{"formula": "zinc blende mercury selenide", "sg": "F-43m", "xc": "WC", "G_Hill [GPa]": 13.85, "E_Hill [GPa]": 38.12, "elastic constant C11 [GPa]": 60.78, "elastic constant C12 [GPa]": 46.61, "elastic constant C44 [GPa]": 21.64, "Poisson's ratio (Voigt–Reuss–Hill average)": 0.376, "measured": "shear modulus 14.8 GPa (isotropic average of measured elastic constants), C11 62.2 GPa (zinc blende, 292 K, ultrasound), C12 44 GPa (300 K), C44 23.07 GPa (0 K, 10 MHz ultrasonic pulse-echo), Poisson's ratio 0.361 (isotropic average of measured elastic constants)"}
{"formula": "ordered Ta0.5Nb0.5N", "sg": "P3m1", "xc": "MACE-MPA-0 (machine-learned potential)", "G_Hill [GPa]": 42.80, "E_Hill [GPa]": 120.8, "elastic constant C11 [GPa]": 280.7, "elastic constant C12 [GPa]": 198.7, "elastic constant C13 [GPa]": 195.7, "elastic constant C33 [GPa]": 301.9}
{"formula": "Zr6CN3", "sg": "R3", "xc": "PET-OMAD-S (machine-learned potential)", "G_Hill [GPa]": 109.2, "E_Hill [GPa]": 271.2, "elastic constant C11 [GPa]": 324.7, "elastic constant C12 [GPa]": 114.5, "elastic constant C13 [GPa]": 84.94, "elastic constant C33 [GPa]": 362.1}
{"formula": "ordered PtPdGe0.5Si1.5", "sg": "Pm", "xc": "PET-OMat-S (machine-learned potential)", "G_Hill [GPa]": 55.90, "E_Hill [GPa]": 149.1}
{"formula": "SrGaGeH", "sg": "P3m1", "xc": "MACE-MPA-0 (machine-learned potential)", "G_Hill [GPa]": 32.44, "E_Hill [GPa]": 78.63, "elastic constant C11 [GPa]": 104.1, "elastic constant C12 [GPa]": 25.40, "elastic constant C13 [GPa]": 24.60, "elastic constant C33 [GPa]": 63.07}
{"formula": "fcc strontium", "xc": "r2SCAN+D4", "G_Hill [GPa]": 5.90, "E_Hill [GPa]": 15.38, "elastic constant C11 [GPa]": 16.13, "elastic constant C12 [GPa]": 11.58, "elastic constant C44 [GPa]": 10.92, "Poisson's ratio (Voigt–Reuss–Hill average)": 0.304, "measured": "shear modulus 6.08 GPa (fcc, 298 K, annealed), Young's modulus 15.7 GPa (α (A1), 298 K), C11 17 GPa (from measured phonon spectra), C12 12.04 GPa (from measured phonon spectra), C44 9.9 GPa (from measured phonon spectra), Poisson's ratio 0.28 (α (A1), 298 K)"}
{"formula": "rock salt mercury telluride", "xc": "PET-OMAD-S (machine-learned potential)", "G_Hill [GPa]": 16.33, "E_Hill [GPa]": 44.04, "elastic constant C11 [GPa]": 98.80, "elastic constant C12 [GPa]": 23.21, "elastic constant C44 [GPa]": 8.57, "Poisson's ratio (Voigt–Reuss–Hill average)": 0.348, "measured": "HgTe (F-43m): shear modulus 14.7 GPa, Young's modulus 39.4 GPa (290 K, Hill average from single-crystal stiffnesses), Poisson's ratio 0.344 (isotropic average of measured elastic constants)"}
{"formula": "TlAlSSe", "sg": "P4/mmm", "xc": "PET-OMat-S (machine-learned potential)", "G_Hill [GPa]": 15.37, "E_Hill [GPa]": 41.80, "elastic constant C11 [GPa]": 95.17, "elastic constant C12 [GPa]": 46.17, "elastic constant C13 [GPa]": 36.47, "elastic constant C33 [GPa]": 50.32}
{"formula": "vacancy-ordered double perovskite cesium tin(IV) iodide", "xc": "MACE-MPA-0 (machine-learned potential)", "G_Hill [GPa]": 3.33, "E_Hill [GPa]": 8.91, "elastic constant C11 [GPa]": 11.93, "elastic constant C12 [GPa]": 7.71, "elastic constant C44 [GPa]": 4.53, "Poisson's ratio (Voigt–Reuss–Hill average)": 0.337}
{"formula": "SrTaO2Se", "sg": "P4/mmm", "xc": "PET-OMat-S (machine-learned potential)", "G_Hill [GPa]": 42.80, "E_Hill [GPa]": 114.2, "elastic constant C11 [GPa]": 288.6, "elastic constant C12 [GPa]": 113.5, "elastic constant C13 [GPa]": 36.89, "elastic constant C33 [GPa]": 156.6}
{"formula": "HfMo5N6", "sg": "C2/m", "xc": "PET-OMAD-S (machine-learned potential)", "G_Hill [GPa]": 187.6, "E_Hill [GPa]": 471.5, "Poisson's ratio (Voigt–Reuss–Hill average)": 0.257, "polycrystalline longitudinal sound velocity [km s⁻¹]": 7.508, "S-wave velocity of the polycrystalline material [km s⁻¹]": 4.295, "Debye temperature (elastic) [K]": 657.2}
{"formula": "cubic barium zirconate", "sg": "Pm-3m", "case": "on the lattice of SrZrO3", "xc": "MACE-MPA-0+D3(BJ) (machine-learned potential)", "G_Hill [GPa]": 98.79, "E_Hill [GPa]": 252.0, "elastic constant C11 [GPa]": 360.9, "elastic constant C12 [GPa]": 100.2, "elastic constant C44 [GPa]": 81.97, "Poisson's ratio (Voigt–Reuss–Hill average)": 0.276, "measured": "unstrained BaZrO3 (Pm-3m): shear modulus 103 GPa, Young's modulus 243 GPa, Poisson's ratio 0.237 (polycrystal, 96% dense, 298 K)"}
{"formula": "In6GaSb2As5", "sg": "R3m", "xc": "PET-MAD-S 1.6 (machine-learned potential)", "G_Hill [GPa]": 24.09, "E_Hill [GPa]": 62.53, "elastic constant C11 [GPa]": 86.31, "elastic constant C12 [GPa]": 35.10, "elastic constant C13 [GPa]": 30.31, "elastic constant C33 [GPa]": 100.4}
{"formula": "ordered In0.5Ga0.5As0.5P0.5", "sg": "R3m", "xc": "PET-OMAD-S (machine-learned potential)", "G_Hill [GPa]": 30.40, "E_Hill [GPa]": 78.54, "elastic constant C11 [GPa]": 105.5, "elastic constant C12 [GPa]": 41.97, "elastic constant C13 [GPa]": 36.02, "elastic constant C33 [GPa]": 127.7}
{"formula": "BaTiO3", "sg": "Pm-3m", "case": "on the lattice of PbTiO3", "xc": "PET-MAD-S 1.6 (machine-learned potential)", "G_Hill [GPa]": 130.3, "E_Hill [GPa]": 322.1, "elastic constant C11 [GPa]": 363.9, "elastic constant C12 [GPa]": 122.7, "elastic constant C44 [GPa]": 137.2, "Poisson's ratio (Voigt–Reuss–Hill average)": 0.236, "measured": "unstrained BaTiO3 (P4mm): shear modulus 37 GPa (298 K), Poisson's ratio 0.325 (298 K); unstrained BaTiO3 (cubic, Pm-3m): Young's modulus 120 GPa (ceramic, above Tc), C11 214 GPa, C12 140 GPa, C44 119 GPa"}
{"formula": "Al4TeSe2S", "sg": "P3m1", "xc": "PET-MAD-S 1.6+D3(BJ) (machine-learned potential)", "G_Hill [GPa]": 17.54, "E_Hill [GPa]": 44.45, "elastic constant C11 [GPa]": 91.72, "elastic constant C12 [GPa]": 25.44, "elastic constant C13 [GPa]": 11.55, "elastic constant C33 [GPa]": 37.70}